Formula; Symmetry; System; experimental value; Functional; Remark; Result
hexagonal vanadium diboride; -; -3% (0001) biaxial strain; unstrained VB2 (P6/mmm): volume = 7.93 Å³/atom (295 K, diffraction); r2SCAN; -; volume per atom 7.4 Å³/atom
Si5C4Ge; I-4; -1% biaxial strain in the (001) plane; -; PET-OMAD-S+D3(BJ) (machine-learned potential); without LO-TO splitting; highest optical phonon frequency at Γ 801 cm^-1
lithium tantalum niobium oxide Li2TaNbO6; No. 146; -; -; rev-vdW-DF2; doubtful; me* 3.12 m_0
scandium indium aluminum nitride Sc2In2Al3N7; No. 160; -; -; r2SCAN; -; me* 0.59 m_0
indium sodium oxide InNa3O2; No. 47; -; -; MACE-MPA-0 (machine-learned potential); -; "Voigt–Reuss–Hill shear modulus 24.18 GPa; VRH Young's modulus 59.08 GPa; highest Gamma-point phonon wavenumber of the calculated cell 395.2 cm^-1; Poisson's ratio from the Hill-averaged bulk and shear moduli 0.221; speed of sound (longitudinal, polycrystalline) 4.489 km/s; transverse acoustic velocity vT in polycrystalline form 2.686 km/s"
M-type lutetium orthotantalate; -; -0.5% (010) biaxial strain; -; AM05; -; calculated E_gap 3.88 eV
MoReS3Se; No. 156; -; -; LDA; -; magnetic moment 0.03 μB per atom
titanium tungsten nitride TiWN; No. 157; +2.4% (0001) biaxial strain; -; LDA; -; volume per atom 12.0 Å³/atom